Computed values

Q: What does PBEsol give for paraelectric lithium niobate ((11-20) biaxial strain, ε = -3%)?
A: The computed Eg (direct) is 2.497 eV.
In the lab, unstrained LiNbO3 (R3c) shows a smallest direct gap of 4.12 eV (optical absorption).

Task: estimate the PBEsol result for SnTiSr2O6 (I4/m) (uniaxial strain ε = -1.6% along [001]).
Answer: computed Eg (direct) 3.118 eV

Q: What does PBEsol give for an ultrathin sheet of ordered W0.5Mo0.5O3 (uniaxial Δa/a0 = +2.4% at fixed transverse dimensions, with a the shortest lattice vector)?
A: The computed Eg (direct) is 2.039 eV.

Q: What does PBEsol give for Cd3MgS2Se2 (Amm2) ((010) biaxial strain, ε = +1.2%)?
A: The computed Eg (direct) is 1.002 eV.

Task: estimate the HSEsol result for Na2KCl3 (Immm) (uniaxial strain ε = +3% along [100]).
Answer: computed Eg (direct) 6.198 eV

Task: estimate the PBE result for AlGa3N2P2 (Cm).
Answer: computed Eg (direct) 0.443 eV

Task: estimate the GW (G₀W₀@PBE) result for Si3Ge5 (P-43m).
Answer: computed Eg (direct) 0.961 eV

Task: estimate the mBJ result for Al2InN3 (Immm).
Answer: computed Eg (direct) 3.808 eV

Task: estimate the GW (G₀W₀@PBE) result for ordered GeS0.25Se0.75 (Pm) (uniaxial strain ε = +1% along [010]).
Answer: computed Eg (direct) 1.276 eV

Task: estimate the HSEsol result for BST50 (P4/mmm).
Answer: computed Eg (direct) 3.299 eV
Measurements on BaSrTi2O6 (alloy, Pm-3m) find a smallest direct gap of 3.96 eV (film, optical transmittance).

Q: What does PBEsol+D3(BJ) give for In4AlSb5 (Imm2) (at 2 GPa)?
A: The computed Eg (direct) is 0.419 eV.

Task: estimate the RPBE result for ScLiBa2O4 (P4/mmm) ((001) biaxial strain, ε = -0.5%).
Answer: computed Eg (direct) 2.143 eV

Task: estimate the HSE06@PBE result for Ga3InSe2S2 (P3m1) (at 1.5 GPa).
Answer: computed Eg (direct) 1.748 eV

Q: What does HSE06@PBE give for Ga4N3P (P-6m2)?
A: The computed Eg (direct) is 0.951 eV.

Q: What does rSCAN give for Ge4S2SeTe (Pm)?
A: The computed Eg (direct) is 0.858 eV.

Q: What does HSE06 give for CuAu-ordered In0.5Ga0.5Sb?
A: The computed Eg (direct) is 0.233 eV.
Experimentally, In0.5Ga0.5Sb (alloy, F-43m) has a band gap of 0.34 eV.

Q: What does PBE give for NbTaLi2O6 (C2) ((100) biaxial strain, ε = -1%)?
A: The computed Eg (direct) is 3.740 eV.

Q: What does HSE06@PBE give for ZnCd2Te3 (I-4m2) (uniaxial strain ε = -1% along [001])?
A: The computed Eg (direct) is 1.632 eV.

Task: estimate the PBE0 result for cuprite cuprous oxide.
Answer: computed Eg (direct) 2.844 eV
When Cu2O (Pn-3m) is measured, the band gap is 2.2 eV (direct).

Q: What does HSE06@PBE give for ZnMgGe2O6 (R3) ((0001) biaxial strain, ε = +2%)?
A: The computed Eg (direct) is 4.544 eV.

Q: What does PBEsol give for ordered Sn0.25Si0.75 (R3m) (uniaxial strain ε = +0.5% along [11-20]) (remark: doubtful: the gap is so narrow that the bands may be crossed or inverted)?
A: The computed Eg (direct) is 0.291 eV.

Task: estimate the HSE06@PBE result for an ultrathin sheet of gallium(II) sulfide (uniaxial strain of +0.5% in the sheet plane, transverse to the shortest primitive vector).
Answer: computed Eg (direct) 3.281 eV

Q: What does r2SCAN give for monoclinic GaAlO3 (C2/m)?
A: The computed Eg (direct) is 4.355 eV.
In experiments on GaAlO3 (alloy, R-3c), the band gap is 6.45 eV (film, XPS energy-loss onset).

Task: estimate the HSE06@PBE result for ordered CdS0.5Se0.5 (Cm).
Answer: computed Eg (direct) 1.689 eV